Computed values

Within WC, YLaMgO4 (I4mm) is found to have a conduction-band effective mass of 0.53 m₀. Within PBE, MoNb5C3B3 (P3m1) (P = 2.5 GPa) is found to have a DOS within ~0.4 eV of EF of 0.435 states/eV per atom. Within PBE, MgZn3O4 (P3m1) (-2% uniaxial strain along [0001]) (remark: doubtful) is found to have an average high-frequency dielectric constant of 4.405. Within GFN1-xTB (tight binding), AlGa3N4 (P3m1) is found to have a lowest optical-branch frequency at the BZ center (negative for an imaginary mode) of 72.45 cm⁻¹. Within PBEsol, SiIn (I-4m2) (P = 1.5 GPa) is found to have a volume change of -2.066 %. A sheet of HfSnSe2Te2 (on the lattice of HfTiSe2Te2) was studied in HSE03, where its calculated VBM–CBM gap equals 0.00 eV. Within PBE, B20 CoGe (P213) is found to have a lowest optical-branch frequency at the BZ center (negative for an imaginary mode) of 134.8 cm⁻¹. Cu2O (Pn-3m) (+3% [111] uniaxial strain, lateral dimensions fixed) was studied in PBEsol, where its avg. NN distance rNN equals 1.858 Å, its minimum first-shell coordination distance d_min of O equals 1.858 Å and its d_max from O to its first coordination shell equals 1.862 Å. zinc-blende HgSe (F-43m) was studied in LDA, where its aggregate compressional wave velocity VP equals 3.055 km/s, its transverse elastic wave velocity in the polycrystal equals 1.345 km/s and its Debye temperature derived from elastic moduli equals 148.6 K. Experiment gives HgSe (F-43m) a Debye temperature of 151 K (from elastic constants, 10 MHz pulse-echo elastic constants). Within PBE+D3(BJ), BiZn2CaSb (Pmmm) is found to have a DOS within ~0.2 eV of EF of 0.395 states/eV per atom. Within PBE+U, Ta2Mn2SrO9 (Cmc2_1) is found to have a unit cell dimension a of 24.16 Å, a b-axis lattice constant of 5.597 Å and a cell length c of 5.512 Å. Zn2NaKF6 (Fm-3m) was studied in LDA (remark: doubtful), where its hole conductivity effective mass (directional harmonic mean) equals 1.111 m₀.